compound; symmetry; measured; method; result
CsZnPO4; Pna21; volume 16.83 Å³/atom (diffraction); r2SCAN; mean atomic volume 16.8 Å³/atom
SrNiIO6; C2; -; r2SCAN; "electron effective mass for density of states calculations 2.7 mₑ; NC (300 K) 1.1e+20 per cm³; energy separation to the next conduction band of the same spin 2.30 eV; energy offset to the CBM of the other spin channel 1.02 eV; effective mass (holes) 5.6 mₑ; density-of-states mass md* for holes 5.0 mₑ"
Ba3CaPdO6; R-3c; -; r2SCAN; splitting of the top two valence bands 0.14 eV
Ta5GaAlSn; Fmmm; -; r2SCAN; "400–700 nm absorption cross section per volume of a sphere in water in the small-particle limit 12 μm²/μm³; 700–1350 nm absorption cross section per volume of a sphere in water in the small-particle limit 4.7 μm²/μm³"
Pd4Pt3Au; C2/m; -; r2SCAN; magnetic moment per atom 0.29 μB/atom
C20H14O4; P-1; -; r2SCAN+rVV10; "occupation n_2p per C atom 2.7; C 2p-band center vs. VBM (occupied states) -4.95 eV; occupation n_1s per H atom 0.7; H 1s-band center vs. VBM (occupied states) -5.37 eV; occupation n_2p per O atom 4.3; O 2p-band center vs. VBM (occupied states) -4.16 eV"
Fe2NiRh; I4/mmm; -; r2SCAN; "mean net atomic charge of Fe from Bader analysis 0.52 e; mean net atomic charge of Ni from Bader analysis -0.23 e; mean net atomic charge of Rh from Bader analysis -0.81 e"
Mg4Pd15Bi; P4/mmm; -; r2SCAN; "interband part of Im ε(ω) at a photon energy of 3 eV 11; interband part of Im ε(ω) at a photon energy of 5 eV 4.9"
ordered Ba0.5Sr0.5Mg0.5Zn0.5; F-43m; -; r2SCAN; "interband part of Im ε(ω) at a photon energy of 3 eV 5.6; interband part of Im ε(ω) at a photon energy of 5 eV 2.2"
MoP5O15; P21/m; -; r2SCAN+U+rVV10 shifted to the HSE06 gap; "refractive index n (λ → ∞) 1.70; high-frequency relative permittivity 2.88; refractive index n (λ = 589 nm) 1.77; double refraction at long wavelengths 0.111; optical birefringence at 589 nm 0.200; lowest photon energy with direct absorption coefficient α_dir ≥ 1 μm⁻¹ 1.42 eV"
SrCo4Al8; I4/mmm; -; r2SCAN; "interband part of Im ε(ω) at a photon energy of 0.5 eV 75; interband part of Im ε(ω) at a photon energy of 0.75 eV 45; interband part of Im ε(ω) at a photon energy of 1 eV 29; interband part of Im ε(ω) at a photon energy of 1.25 eV 27; interband part of Im ε(ω) at a photon energy of 1.5 eV 24; interband part of Im ε(ω) at a photon energy of 2 eV 15"
La4Cu5Sb8; P4mm; -; r2SCAN; mean atomic volume 24.2 Å³/atom
KW3Cl9; P-31m; -; HSE06; calculated minimum direct band gap 1.48 eV
Pd5Pt4Al4; I4/m; -; r2SCAN; "ħω_p (intraband, unscreened) 4.59 eV; minimum unscreened plasma energy over polarizations 4.45 eV; energy of the lowest plasmon mode 17.91 eV; LSPR quality factor −ε′/ε″ (λ = 633 nm) 0.38; opaque-surface solar absorptance α_sol 36 %; daylight transmission at 10 nm thickness 27 %"
Ga2(HPO3)3·4H2O; P21; volume 10.00 Å³/atom (293 K, diffraction); r2SCAN; mean atomic volume 10.1 Å³/atom
ZnAl7; Fm-3m; -; r2SCAN; "wavelength of the reflectance dip 700 nm; reflectivity at the dip 77 %"
MgMnInO4; P4122; -; r2SCAN+U; "largest local spin moment inside an integration sphere 3.39 μ_B; total energy of the lowest non-AM ordering minus that of the lowest AM ordering -2.8 meV per magnetic atom"
C22H40N6NiO2; P-1; -; r2SCAN+rVV10; magnetic moment per atom 0.03 μB/atom
Cs2RbTl3Cl6; C2/m; -; r2SCAN+rVV10; "magnitude of the Rb quadrupole coupling constant 7.05 MHz; highest nuclear quadrupole resonance frequency of rubidium 3.65 MHz"
PbMgTeO6; P-31c; -; r2SCAN; "mean net atomic charge of Pb from Bader analysis 2.25 e; mean net atomic charge of Mg from Bader analysis 1.76 e; mean net atomic charge of Te from Bader analysis 3.45 e; mean net atomic charge of O from Bader analysis -1.24 e"
PbSnBr4; C2/m; -; r2SCAN+rVV10; "dNN(Sn–Br) 2.99 Å; dNN(Pb–Br) 3.03 Å"
Sc3Ru; Pnma; -; r2SCAN; "400–700 nm absorption cross section per volume of a sphere in water in the small-particle limit 14 μm²/μm³; 700–1350 nm absorption cross section per volume of a sphere in water in the small-particle limit 5.5 μm²/μm³"
CsPrHgSe3; Cmcm; -; r2SCAN+rVV10; electron effective mass 0.29 mₑ
SrPuO3; Pnma; -; r2SCAN+U; "dNN(Pu–O) 2.23 Å; dNN(Sr–O) 2.51 Å"